First-principles data

Task: estimate the r2SCAN meta-GGA result for Zn₂SSe (space group P-4m2).
Answer: εs 9

Task: estimate the DFT (PBEsol) result for Ga₂PAs (space group P3m1) (remark: doubtful).
Answer: εs 14

Task: estimate the r2SCAN meta-GGA result for K₂PtF₆ (space group P-3m1).
Answer: εs 6

Task: estimate the DFT (PBEsol) result for Ga₂AlN₃ (space group P3m1).
Answer: εs 10

Q: What does DFT (PBE) give for Cu₂ScAlO₄ (space group P2/m)?
A: The εs is 12.

Q: What does DFT (PBE) give for rock-salt CsCl (space group Fm-3m)?
A: The εs is 6.
Experimentally, CsCl (Pm-3m) has a static permittivity of 7.2.

Task: estimate the DFT (PBE) result for 2H delafossite CuGaO₂ ((0001)-plane biaxial strain: +1%).
Answer: εs 11

Q: What does DFT-LDA give for Li₂HfO₃ (space group C2/m) ((001)-plane biaxial strain: +1%)?
A: The εs is 17.

Task: estimate the PBE+D3(BJ) result for Janus SnSSe (space group P3m1) (remark: doubtful).
Answer: εs 18

Q: What does DFT (PBEsol) give for Na₂As₂SnS₆ (space group P-3)?
A: The εs is 15.

Task: estimate the PBE+D3(BJ) result for W₂Mo₂S₃Se₅ (space group P3m1) (at 6 GPa).
Answer: εs 15

Task: estimate the DFT (PBEsol) result for cubic AlP (-4.5% axial strain along [110] at fixed cross-section).
Answer: εs 10
When unstrained AlP (F-43m) is measured, the static permittivity is 9.8 (compilation).